Experiment gives LaSb (Fm-3m) a volume of 33.93 Å³/atom (diffraction). tetragonal lanthanum antimonide in P4/mmm was studied in BLYP, where its volume equals 33.3 Å³/atom.